DFT results

- AlNbMo₄ in P3̄m1: HSE06 calculated band gap 0.00 eV
- ZnAlBO₄ in I4̄, external pressure of 4 GPa: r2SCAN+D3(BJ)-ATM calculated band gap 4.93 eV
- rhombohedral Bi2Se3 in R-3m, -4.5% uniaxial strain along [0001]: HSEsol calculated band gap 0.47 eV; vs observed: unstrained Bi2Se3 (tetradymite, R-3m): band gap 0.27 eV (298 K)
- CsSiS₃ in P1̄, +0.75% [100] uniaxial strain: r2SCAN0 calculated band gap 4.22 eV
- boron monophosphide (BP) in P4₂/mnm: GLLB-SC calculated band gap 0.73 eV; vs observed: BP (F-43m): band gap 2.0 eV (300 K)
- CaLaZnNbO₆ in P1: r²SCAN calculated band gap 3.63 eV
- PbAs₂S₄ in R3̄m: HSE06 calculated band gap 1.39 eV
- TiIrMgAl in F-43m, on the lattice of TiIrZnAl: PBEsol calculated band gap 0.90 eV
- Cd₅SSe₃Te in R3m: DD-r2SCANH calculated band gap 1.13 eV
- Hg3Se2Te in Imm2: WC calculated band gap 0.00 eV
- SrFe₂Sb₂ in P3̄m1, in the unit cell of SrMn₂Sb₂: PBEsol calculated band gap 0.00 eV
- Mo₃WN₂ in Pmm2, +2% [001] uniaxial strain: LDA calculated band gap 0.00 eV